First-principles data

PET-MAD-S 1.6 (machine-learned potential) predicts that trigonal Nb2Y2N4SeS in No. 156 (superlattice, 2/2 stacking) has a bulk modulus B0 of 154 GPa. PBE+D3(BJ) predicts that an ultrathin sheet of ZrCl (two monolayers in the same orientation, chlorine above chlorine) has an electron work function of 3.84 eV. PBE predicts that AgNi2In in P4/mmm has a crystal density of 9.513 g/cm3, an avg. NN distance rNN of 2.712 angstrom, an a-axis length of 4.066 angstrom, a lattice parameter c of 3.591 angstrom and a mean interatomic distance between nickel and its 12 nearest neighbouring atoms of 2.767 angstrom. PBEsol predicts that hexagonal YLaCl6 in No. 174 has an a-axis length of 7.356 angstrom, a lattice parameter c of 4.156 angstrom, a crystal density of 3.755 g/cm3, an avg. NN distance rNN of 2.834 angstrom and a mean interatomic distance between chlorine and its 3 nearest neighbouring atoms of 2.863 angstrom. PBEsol predicts that monoclinic AlScO3 in No. 8 has a mean interatomic distance between scandium and its 4 nearest neighbouring atoms of 2.004 angstrom. Stillinger-Weber (force field) predicts that wurtzite HgSe in No. 186 has a V/N of 28.1 Å³ per atom. In experiments on HgSe (F-43m), the volume is 28.15 Å³/atom (diffraction). WC predicts that orthorhombic ordered NiGe0.5Si0.5 in No. 26 has a formation enthalpy of -0.42 eV atom⁻¹. PBEsol gives rhombohedral Hf2HgZnO6 in No. 148 (superlattice, 2/2 stacking) a formation enthalpy of -2.47 eV atom⁻¹. rigid-ion Morse (force field) gives trigonal ordered Mg0.5Zn0.5O in No. 156 (superlattice, 4/4 stacking) a V/N of 11.8 Å³ per atom. r2SCAN+D3(BJ) predicts that an ultrathin sheet of SnS2 has a formation enthalpy of -0.53 eV atom⁻¹. HSE06@PBE predicts that trigonal Zn2HgCdTe4 in No. 156 (superlattice, 1/1 stacking) has a calculated bandgap energy of 1.13 eV. r2SCAN+D3(BJ) gives an ultrathin sheet of ordered In0.5Ga0.5Te (bilayer, 180° twist, Te on top of In) an adhesion energy between the two layers of 0.237 J m-2.